Within r²SCAN, NbPd in P4/mmm is found to have a net magnetic moment μ of 0.00 Bohr magnetons per atom. In experiments on Tl2TeO3 (Pban), the volume is 20.07 Å³/atom (diffraction). Within HSE, Tl2TeO3 in P63 is found to have an atomic volume of 25.9 A^3/atom. Within a learned potential, harmonic, on a structure that the potential relaxed and DFT didn't, B$_3$KMg$_4$O$_9$ in P2/c is found to have a lowest Γ-point optical phonon frequency from a machine-learned potential (negative if imaginary) of 53 cm^-1, an ω$_{max}$(Γ) (MLIP, no LO-TO splitting) of 1431 cm^-1, a minimum phonon frequency over cell-doubling q-points with a machine-learned interatomic potential (negative values denote imaginary frequencies) of 30 cm^-1, a frequency of the most unstable phonon mode with a machine-learned interatomic potential (negative, or 0 if all modes are stable) of 0 cm^-1, a MLIP maximum phonon frequency of 1453 cm^-1 and a ⟨ω$_{ph}$⟩ (ML potential) of 519 cm^-1. FeGaNi$_2$ in Fm$\bar{3}$m was studied in r²SCAN, where its ΔH$_f$ equals -0.23 eV/atom.